NbO₂ (space group I4₁/amd, no. 141), (001) in-plane biaxial strain of -0.5%; SevenNet-l3i5 (machine-learned potential); average volume per atom 12 Å^3/atom; vs measured: unstrained NbO2 (I41/a): volume 11.68 Å³/atom (diffraction)
ScBiAl₂O₆ (space group R3, no. 146); r2SCAN+rVV10; calculated minimum direct energy gap 3.521 eV
Zn₂GaAl₃O₈ (space group Cm, no. 8); LDA; formation enthalpy -2.6 eV per atom
half-Heusler YPtBi; MACE-MPA-0 (machine-learned potential); average volume per atom 25 Å^3/atom
Pb₂Sc₂Se₅ (space group P3̄m1, no. 164); LDA; formation enthalpy -1.1 eV per atom
GeF₂ (space group Pnma, no. 62), (001) in-plane biaxial strain of -1.5%; revPBE+D3(BJ); electron effective mass 1.00 mₑ
WN (space group P6₃/mmc, no. 194), under biaxial strain of -4.5% in the (0001) plane, other dimensions fixed; PBEsol; density of states within about 0.2 eV of the Fermi energy 0.304 states/eV per atom; energy relative to the unstrained structure 137.6 meV/atom; average in-plane stress (tensile positive) -54.71 GPa
cubic BaTiO3 (space group Pm-3m), +0.75% biaxial strain in the (001) plane; optB88-vdW; electron effective mass 0.60 mₑ; vs measured: BaTiO3 (P4mm): electron mass 6.5 m_e (n-type)
FePtPd₂ (space group Fm3̄m, no. 225), under 6 GPa; r2SCAN; average volume per atom 14 Å^3/atom
In₃B₅C (space group Amm2, no. 38); SevenNet-0 (machine-learned potential) (remark: doubtful: it relaxed to a cell whose proportions differ from the given one's by over 8%); lowest q = 0 optical phonon frequency ν_opt (minus sign if imaginary) -62.31 cm^-1
infinite-layer CaCuO₂, at the lattice parameters of CaFeO₂; PBEsol (remark: doubtful); mean Cu-site bond distance (CN = 4) 1.894 Å
WMo₂ReS₈ (space group Pmm2, no. 25), +3% uniaxial strain parallel to [100]; PBE+D3(BJ); average volume per atom 17 Å^3/atom
GaB2N2As (space group P3m1), at 10 GPa; PBEsol; a 3.022 Å; unit-cell edge length c 7.477 Å; crystallographic density Dx 5.456 g cm⁻³; mean nearest-neighbor separation 1.747 Å; shortest B–neighbor distance in the first coordination shell 1.528 Å; maximum first-shell bond length around boron 2.020 Å
FePdNi (space group Imm2, no. 44); EAM (force field); average volume per atom 13 Å^3/atom
CdHg2ZnTe4 (space group Pmm2), -2.4% uniaxial strain along [001]; r2SCAN; maximum first-shell bond length around mercury 2.840 Å; mean transverse normal strain 0.943 %
TiSiO₄ (space group I4̄, no. 82); optB88-vdW (remark: doubtful: it relaxed to a cell whose proportions differ from the given one's by over 8%); average volume per atom 17 Å^3/atom